Calculated properties

AlPtSm in Pnma; r2SCAN; formation energy from the elements: -1.2 eV atom⁻¹
CuNi<sub>4</sub>Zr in F-43m; r2SCAN, from the Fermi surface; mean plasma energy ħω_p: 3.81 eV
ordered Sn<sub>0.5</sub>Si<sub>0.5</sub>O<sub>2</sub> in I4<sub>1</sub>/amd; r2SCAN+rVV10; formation energy from the elements: -2.4 eV atom⁻¹
monoclinic MoZnO<sub>4</sub>, (010) slab; r2SCAN; IP: 7.4 eV
AgK<sub>2</sub> in P6<sub>3</sub>/mmc, (11-22) slab; r2SCAN+rVV10; surface energy per unit area: 0.0 J m-2
Al<sub>3</sub>BeZn<sub>5</sub>LiAs<sub>2</sub>S<sub>8</sub> in P1; r2SCAN; G: 36 GPa; elastic modulus: 91 GPa
ordered Ba<sub>0.5</sub>Ca<sub>0.5</sub>Te in R-3m; r2SCAN+rVV10; formation energy from the elements: -2.0 eV atom⁻¹
GaTaSb in P4/nmm; r2SCAN; formation energy from the elements: -0.2 eV atom⁻¹
Au<sub>12</sub>As in R-3; r2SCAN; G: 16 GPa; elastic modulus: 46 GPa
RuIr3Sn8 in Pm-3m, (111) surface; r2SCAN; surface energy per unit area: 0.8 J m-2
Sr2Mn2O5 in Pbam; r2SCAN+U; highest magnetic moment on any atom: 3.19 μB; saturation magnetic polarisation J<sub>s</sub>: 0.00 T; magnetic energy difference ΔE = E<sub>other</sub> − E<sub>FM</sub> (lowest-energy other order): -44 meV per magnetic atom [expt.: ordered moment = 3.44 μB (for Mn, 20 K, neutron powder diffraction)]
PtRbCs<sub>3</sub>Te in Pmc2<sub>1</sub>; r2SCAN+rVV10; compression modulus: 14 GPa
NiPd5 in P4/nmm; r2SCAN; theoretical density: 11.46 g/cm3; energy above the convex hull of competing phases: 19 meV/atom; cohesive energy: 4.19 eV atom⁻¹; electronic density of states at the Fermi level N(E<sub>F</sub>): 1.21 per eV per atom
SrBa<sub>2</sub>As<sub>4</sub> in Fdd2, (311) slab; r2SCAN+rVV10 (remark: may be polar); surface energy per unit area: 0.7 J m-2
Al<sub>6</sub>GaCu<sub>7</sub>O<sub>14</sub> in P6<sub>3</sub>/m; r2SCAN; compression modulus: 186 GPa
Ni<sub>10</sub>KGe<sub>5</sub> in P4/m, (001) slab; RPBE; OH adsorption energy (RPBE): -0.57 eV; H<sub>2</sub>O adsorption energy (RPBE): -0.56 eV; E<sub>ads</sub>(OH) − E<sub>ads</sub>(H<sub>2</sub>O) (RPBE): -0.01 eV
Al<sub>6</sub>Ga<sub>3</sub>ZnHg<sub>3</sub>Pd<sub>3</sub>Ir<sub>8</sub> in Pmm2; r2SCAN; volume per atom: 15 Å^3/atom
Fe3Pd in Fm-3m, (211) surface; r2SCAN; surface energy per unit area: 2.2 J m-2
MgK<sub>2</sub>SiTe<sub>2</sub>Se<sub>2</sub> in P-42<sub>1</sub>m; r2SCAN+rVV10; magnetization M: 0.0 μ_B/atom
3R-AlCuO<sub>2</sub>; r2SCAN; theoretical band gap: 2.2 eV
norsethite BaMgC<sub>2</sub>O<sub>6</sub> in R-3c; r2SCAN; formation energy from the elements: -2.3 eV atom⁻¹ [expt.: formation enthalpy = -2351 kJ/mol (298.15 K, temperature dependence of the solubility product)]
ilmenite-type ZnSiO3 in R-3; HSE06; theoretical min. direct gap: 6.15 eV; theoretical density: 5.24 g/cm3; energy above the convex hull of competing phases: 142 meV/atom [expt.: density = 5.253 g/cm³ (ilmenite, X-ray density, powder X-ray diffraction)]
ZnRb<sub>2</sub>GeSe<sub>4</sub> in I-42m; HSEsol; formation energy from the elements: -0.9 eV atom⁻¹
Sn<sub>5</sub>In<sub>2</sub>Zn<sub>5</sub>N<sub>12</sub> in Pc; r2SCAN+rVV10; volume per atom: 14 Å^3/atom
SiS<sub>2</sub>F<sub>12</sub> in R-3, (10-17) slab; r2SCAN+rVV10; surface energy per unit area: 0.2 J m-2
Al<sub>2</sub>CaSiN<sub>4</sub> in P3<sub>1</sub>21; r2SCAN; G: 128 GPa; elastic modulus: 312 GPa
Be2SiO4 in R-3; HSE06; theoretical min. direct gap: 7.97 eV; theoretical density: 2.97 g/cm3; energy above the convex hull of competing phases: -2 meV/atom [expt.: band gap = 8.5 eV (single crystal, 300 K, estimate from VUV reflection and luminescence excitation spectra), density = 2.98 g/cm³ (phenacite)]
AcSi<sub>2</sub> in P4<sub>2</sub>/mmc, (110) slab; r2SCAN+rVV10; surface energy per unit area: 0.9 J m-2
In<sub>2</sub>ScSe<sub>4</sub> in R-3m, (0001) slab; r2SCAN+rVV10; surface energy per unit area: 0.1 J m-2
RhCo<sub>2</sub> in I4/mmm; r2SCAN; G: 87 GPa; elastic modulus: 229 GPa
AuGd<sub>15</sub>Ca<sub>8</sub>O<sub>32</sub> in C2/m; r2SCAN; compression modulus: 111 GPa
Sc3CoSi2 in Pnma; r2SCAN; G: 51 GPa; elastic modulus: 128 GPa